1. monoclinic Mg₃MnO₄ (#12), uniaxial strain ∥ [001]: -1.5%: GGA-PBEsol lattice parameter along the a axis 10.06 angstrom, unit-cell parameter b 3.012 angstrom, cell length c 5.155 angstrom, crystallographic density Dx 4.145 g/cc, average nearest-neighbor distance ⟨dNN⟩ 2.100 angstrom, smallest first-neighbour distance of magnesium 2.091 angstrom
2. alpha-manganese monoarsenide (#194): GGA-PBE lattice parameter along the a axis 3.666 angstrom, cell length c 5.500 angstrom, crystallographic density Dx 6.736 g/cc, average nearest-neighbor distance ⟨dNN⟩ 2.524 angstrom [lab value: a = 3.72, c = 5.7 Å (NiAs type), density = 6.18 g/cm³]
3. trigonal Pt₂SSe₃ (#156), uniaxial strain ∥ [11-20]: +2.4%: PBE+D3(BJ) lattice parameter along the a axis 3.727 angstrom, cell length c 9.440 angstrom, crystallographic density Dx 9.496 g/cc, average nearest-neighbor distance ⟨dNN⟩ 2.483 angstrom, smallest first-neighbour distance of platinum 2.434 angstrom, longest Pt–X distance (X = first-shell neighbor) 2.528 angstrom
4. trigonal CeCu₂LaSn₂ (#164), +3% biaxial strain parallel to (11-20): GGA-PBE lattice parameter along the a axis 4.668 angstrom, cell length c 8.275 angstrom, crystallographic density Dx 7.018 g/cc, average nearest-neighbor distance ⟨dNN⟩ 2.871 angstrom, smallest first-neighbour distance of lanthanum 3.404 angstrom, longest La–X distance (X = first-shell neighbor) 3.555 angstrom
5. triclinic AlCu (#2), uniaxial strain ∥ [001]: +1%: r²SCAN lattice parameter along the a axis 4.058 angstrom, unit-cell parameter b 6.311 angstrom, cell length c 6.396 angstrom, crystallographic density Dx 5.470 g/cc, average nearest-neighbor distance ⟨dNN⟩ 2.454 angstrom, smallest first-neighbour distance of aluminum 2.393 angstrom [lab value: unstrained AlCu (body-centered orthorhombic): density = 5.13 g/cm³]
6. TaNbW2Se8 (Pmm2), -1.2% biaxial strain in the (010) plane: r2SCAN+D3(BJ) lattice parameter along the a axis 3.332 angstrom, unit-cell parameter b 13.00 angstrom, cell length c 5.787 angstrom, crystallographic density Dx 8.432 g/cc, average nearest-neighbor distance ⟨dNN⟩ 2.548 angstrom, smallest first-neighbour distance of tantalum 2.548 angstrom
7. FeRuCo2Ni2 (Pm), -1% uniaxial strain along [010]: GGA-PBE lattice parameter along the a axis 4.423 angstrom, unit-cell parameter b 2.512 angstrom, cell length c 6.229 angstrom, crystallographic density Dx 9.409 g/cc, average nearest-neighbor distance ⟨dNN⟩ 2.498 angstrom, smallest first-neighbour distance of iron 2.512 angstrom
8. monoclinic BrCl₂PSc₂ (#10): PBE+D3(BJ) lattice parameter along the a axis 6.054 angstrom, unit-cell parameter b 4.103 angstrom, cell length c 13.21 angstrom, crystallographic density Dx 2.755 g/cc, average nearest-neighbor distance ⟨dNN⟩ 2.482 angstrom, β angle of the conventional unit cell 93.51 deg
9. HgSiN2 (P3m1), +1.2% biaxial strain in the (11-20) plane: GGA-PBE lattice parameter along the a axis 3.155 angstrom, cell length c 6.030 angstrom, crystallographic density Dx 8.295 g/cc, average nearest-neighbor distance ⟨dNN⟩ 1.865 angstrom, smallest first-neighbour distance of silicon 1.645 angstrom, longest Si–X distance (X = first-shell neighbor) 1.645 angstrom
10. InGaAs2 (Cm), +1.6% uniaxial strain along [010]: GGA-PBEsol lattice parameter along the a axis 13.73 angstrom, unit-cell parameter b 4.214 angstrom, cell length c 7.173 angstrom, crystallographic density Dx 5.438 g/cc, average nearest-neighbor distance ⟨dNN⟩ 2.503 angstrom, smallest first-neighbour distance of arsenic 2.449 angstrom
11. tetragonal Ag₄KO₄Sc (#119), at a pressure of 10 GPa: r²SCAN lattice parameter along the a axis 5.180 angstrom, cell length c 10.30 angstrom, crystallographic density Dx 6.965 g/cc, average nearest-neighbor distance ⟨dNN⟩ 2.078 angstrom, smallest first-neighbour distance of silver 2.074 angstrom, longest Ag–X distance (X = first-shell neighbor) 2.142 angstrom
12. Sr2CrReO6 (Fm-3m), -1.2% biaxial strain in the (111) plane: GGA-PBEsol (remark: doubtful) lattice parameter along the a axis 7.732 angstrom, crystallographic density Dx 7.322 g/cc, average nearest-neighbor distance ⟨dNN⟩ 2.080 angstrom, smallest first-neighbour distance of strontium 2.713 angstrom, longest Sr–X distance (X = first-shell neighbor) 2.761 angstrom, strain perpendicular to the (111) plane 1.073 % [lab value: unstrained Sr2CrReO6 (Fm-3m): a = 7.815 Å (powder, X-ray diffraction)]